Computed values

Calculations on LiZn2ScO4 in I-42m (same cell size and shape as LiZn2GaO4) with MACE-MPA-0 (machine-learned potential) yield a bulk elastic modulus of 129 GPa.
With MACE-MPA-0 (machine-learned potential), we obtain for SnGe2O6 in P-31m a bulk elastic modulus of 191 GPa.
Calculations on Pd6Cu in R-3 with r2SCAN meta-GGA yield a bulk elastic modulus of 182 GPa.
With r2SCAN meta-GGA, we obtain for EuAgTeF in P4/nmm a bulk elastic modulus of 54 GPa.
Calculations on silver indium telluride in Pca2_1 with SevenNet-l3i5 (machine-learned potential) yield a bulk elastic modulus of 33 GPa. As measured, AgInTe2 (I-42d) has a bulk modulus of 34.01 GPa (powder).
Calculations on IrPt4Ag3 in P3m1 with PET-OMat-S (machine-learned potential) yield a bulk elastic modulus of 172 GPa.
With r2SCAN meta-GGA, we obtain for RbInBiH in R3m a bulk elastic modulus of 21 GPa.
With DFT (PBEsol), we obtain for TiMoP2 in P6_3/mmc a bulk elastic modulus of 188 GPa.